Calculated properties

1. tetrataenite (FeNi): EAM (force field) V/N 10.3 Å3/atom; vs experimental value: volume 11.49 Å³/atom (diffraction)
2. Ge2SiSn (space group #160), carbon atom occupying a germanium lattice site (next to 1 Si and 3 Sn), 6.25% C-doped: LAK density of states N(E) averaged over approximately EF ± 0.4 eV 0.044 states/eV per atom
3. Sb4SeTe5 (space group C2/m), sheet, 1 layer: HSE06@PBE electron affinity (EA) 4.11 eV
4. AlBN2 (space group #156), scandium atom occupying an aluminum lattice site (site 1 of 2), -2% biaxial strain in the (0001) plane (indexed on the ordered cell), 1 in 8: DFT-PBEsol energy of substitution 1.66 eV
5. Ge3PbSi2 (space group #1): DFT-PBEsol density of states N(E) averaged over approximately EF ± 0.4 eV 0.096 states/eV per atom
6. HfNb3Al2C2 (space group P3m1): LAK density of states N(E) averaged over approximately EF ± 0.4 eV 0.329 states/eV per atom
7. AsIn5P2Sb2 (11-20) (space group #160), thickness t = 4.4 Å: DFT-PBEsol electron affinity (EA) 3.66 eV
8. zinc blende GeSi (110), 3.9-Å-thick slab passivated with hydrogen: DFT-PBE excess energy per unit surface area vs. the bulk and free H2 molecules 0.215 J/m^2
9. CdI2-type magnesium bromide, atomically thin sheet, 2 layers thick: PBEsol+D3(BJ) theoretical direct gap Eg,dir 4.956 eV; vs experimental value: bulk MgBr2 (P-3m1): band gap 8.2 eV
10. IInTe (space group #14): r2SCAN+D3(BJ) CBM effective mass 0.83 m_e
11. LaYO3 (space group P3m1), (11-20) surface, 5.7 Å film: HSE06@PBE theoretical direct gap Eg,dir 4.159 eV
12. Ti3C2Ge (space group P63/mmc): DFT (r2SCAN) unit cell dimension a 3.094 Å, lattice constant c 17.81 Å; vs experimental value: a = 3.084, c = 17.8 Å (powder, energy-dispersive XRD)
13. AsCaSbZn2 (11-20) (space group #156), thickness t = 6.4 Å: DFT-PBEsol theoretical direct gap Eg,dir 0.637 eV
14. AlGaN2 (space group #1), arsenic atom occupying a nitrogen lattice site (site 3 of 6), on 1 of 12 sublattice sites: HSE06@PBE theoretical largest energy gap near the Fermi level 2.404 eV, theoretical E_LUMO − E_HOMO 2.404 eV
15. Co12IrPd3 (space group #187): SevenNet-l3i5 (machine-learned potential) formation enthalpy 0.05 eV atom⁻¹
16. Al3SbAs2 (space group P3m1), (11-20) surface, 4.2 Å film: WC electron affinity (EA) 3.57 eV
17. GeI2Y2 (space group #166), neutral germanium vacancy, supercell size: 35 atoms, reference: pure elements: r2SCAN+D3(BJ) (remark: doubtful: it includes the strain energy of another functional's geometry) formation energy E_f 2.90 eV
18. AuScSi (space group #189): DFT-PBE V/N 17.6 Å3/atom; vs experimental value: AuScSi (P-6m2): volume 17.42 Å³/atom (diffraction)
19. NiPtSi2 (010) (space group #26), thickness t = 11.6 Å: DFT-PBEsol work function 4.77 eV
20. AgInSe4Zn2 (space group #1), cadmium atom occupying an indium lattice site, on 1 of 4 sublattice sites: DFT (LDA) theoretical E_LUMO − E_HOMO 0.000 eV
21. MoTe4W (space group #11): DFT (LDA) density of states N(E) averaged over approximately EF ± 0.4 eV 0.322 states/eV per atom
22. WMoC (space group I-4m2): PET-MAD-S 1.6 (machine-learned potential) V/N 12.4 Å3/atom
23. AlTaO4 (aluminum tantalate) (space group #13), (001) surface, thickness t = 9.8 Å: CHGNet 0.3.0 (machine-learned potential) γ_surf 1.06 J/m^2
24. AgAl3 (111) (space group #221), thickness t = 4.7 Å: DFT-PBE (remark: doubtful) density of states N(E) averaged over approximately EF ± 0.2 eV 0.680 states/eV per atom
25. In2AsSb (space group R3m), (11-20) surface, 8.9 Å film: DFT-PBEsol ⟨dNN⟩ 2.693 Å, film thickness (nucleus to nucleus) 7.674 Å, minimum interatomic distance 2.614 Å
26. FeB-type TiSi (space group Pnma), (001) surface, 12.5 Å film: DFT-PBEsol (remark: doubtful: it includes the strain energy of another functional's geometry) γ_surf 2.71 J/m^2
27. Nb2SSe3, atomically thin sheet: DFT-PBEsol theoretical VBM–CBM gap 0.00 eV
28. 8H-SiC (space group P63mc), P substituting for Si (site 3 of 4), 4.17% P: DFT-PBE unit cell dimension a 3.091 Å, lattice constant c 20.20 Å, average nearest-neighbor distance at the 4-coordinate dopant site 1.830 Å, ΔV/V (per-atom volumes) -0.509 %
29. C6SiTi2W3 (space group #189): rSCAN (remark: doubtful: it includes the strain energy of another functional's geometry) ΔH_mix relative to WSiC2 (P3m1) and WTiC2 (P3m1) 50.98 meV per atom
30. FePd2Ni4 (space group C2/m): PET-OMat-S (machine-learned potential) formation enthalpy 0.01 eV atom⁻¹
31. HgPd6Zn (space group #187): DFT (LDA) V/N 14.6 Å3/atom
32. wurtzite AlN (space group P63mc), O substituting for N, 1 in 18: DFT (r2SCAN) (remark: doubtful) total magnetic moment per cell 0.481 Bohr magnetons, largest atomic spin magnetic moment 0.030 Bohr magnetons